DFT results

Fe3Pt6MnNi2 (C2/m) by LDA (remark: not the ground state) => net magnetic moment μ 1.4 μ_B/atom
Ag4Cu2Ni3 (Cm) by GGA-PBEsol => net magnetic moment μ 0.1 μ_B/atom
Ag6NiRh2Au3 (Cmmm) by GGA-PBEsol => net magnetic moment μ 0.1 μ_B/atom
CoNiGe, (10-10) film, ~11 Å thick, indexed on the ordered crystal's axes, outermost Co replaced by Ir by GGA-PBEsol => net magnetic moment μ 0.0 μ_B/atom
CrAl(0 1 0) surface (Pnma), 4.1 Å thick layer by PBEsol+SOC => net magnetic moment μ 0.1 μ_B/atom
K2AuCoO4(0 1 0) surface (Amm2), 6.6 Å thick layer by GGA-PBEsol => net magnetic moment μ 0.2 μ_B/atom
VSnS4 (P2/c) by rVV10 => net magnetic moment μ 0.2 μ_B/atom
Ba2NiN2 (I4/mmm) by HSE => net magnetic moment μ 0.4 μ_B/atom
TlMnAsI6(11-20) surface (P312), 14.6 Å thick layer by r²SCAN => net magnetic moment μ 0.6 μ_B/atom
UAu2 (P6/mmm) by r²SCAN (remark: not the ground state) => net magnetic moment μ 0.9 μ_B/atom
Tl2ReBr6 (C2/m), sheet, thickness of 2 layers by r²SCAN+rVV10 (remark: not the ground state) => net magnetic moment μ 0.3 μ_B/atom
TiMnIrZn, (110) film, approximately 8 Å thick, with Ta on the outermost Ti sites by r²SCAN => net magnetic moment μ 0.7 μ_B/atom
thortveitite-type manganese pyroarsenate(1 1 0) surface, 5.2 Å thick layer by GGA-PBEsol (remark: not the ground state) => net magnetic moment μ 0.9 μ_B/atom
NbRh, (001) film, about 11 Å thick, with V for the outermost Nb by r²SCAN => net magnetic moment μ 0.4 μ_B/atom
VSn2S5Se (Cm) by MGGAC => net magnetic moment μ 0.1 μ_B/atom
PtNi6 (R-3) by N12 => net magnetic moment μ 0.5 μ_B/atom
V3Ru2Fe2 (R-3m) by GGA-PBEsol => net magnetic moment μ 0.3 μ_B/atom
Ru2CoCu(11-20) surface (P-6m2), 5.2 Å thick layer by LDA => net magnetic moment μ 0.5 μ_B/atom
Heusler Co2MnGa (Fm-3m) by vdW-DF-cx => net magnetic moment μ 1.0 μ_B/atom; vs observed: saturation moment per atom 1.018 μB (single crystal, 5 K, SQUID magnetometry)
Cs4CrTe4(1 1 0) surface (I-42m), 15.9 Å thick layer by BEEF-vdW => net magnetic moment μ 0.2 μ_B/atom
cubic Mn2FeGa(1 1 0) surface, 4.0 Å thick layer by HSE => net magnetic moment μ 2.7 μ_B/atom
potassium hexachloromanganate(IV) (Fm-3m) by r²SCAN+rVV10 => net magnetic moment μ 0.3 μ_B/atom
Hf6Fe5Ni(0 0 1) surface (Immm), 6.6 Å thick layer by HISS (remark: doubtful) => net magnetic moment μ 0.6 μ_B/atom
RhCoZnSn (F-43m) by GGA-PBEsol => net magnetic moment μ 0.1 μ_B/atom
MnAu2Zn(1 1 0) surface (Fm-3m), 8.9 Å thick layer by GGA-PBEsol => net magnetic moment μ 1.0 μ_B/atom
Fe3Al2(1 0 0) surface (Fdd2), 6.4 Å thick layer by r²SCAN (remark: doubtful: the cells may differ in a second way, such as a distortion that only some of them made, so their differences needn't come from the stated change) => net magnetic moment μ 1.5 μ_B/atom
neodymium oxysulfide (P-3m1) by r²SCAN (remark: doubtful: the cell isn't fully relaxed) => net magnetic moment μ 1.2 μ_B/atom
RhAgP2O8 (C2/m) by r²SCAN => net magnetic moment μ 0.1 μ_B/atom
D019 Fe3Ge(10-11) surface, 6.0 Å thick layer by optPBE-vdW => net magnetic moment μ 1.6 μ_B/atom
Pt2PdNi4(11-20) surface (R3m), 6.6 Å thick layer by GGA-PBEsol => net magnetic moment μ 0.6 μ_B/atom
Ti4MnIr (P4/mmm) by r²SCAN => net magnetic moment μ 0.2 μ_B/atom
MnHfF6(10-10) surface (R-3), 6.7 Å thick layer by GGA-PBEsol => net magnetic moment μ 0.6 μ_B/atom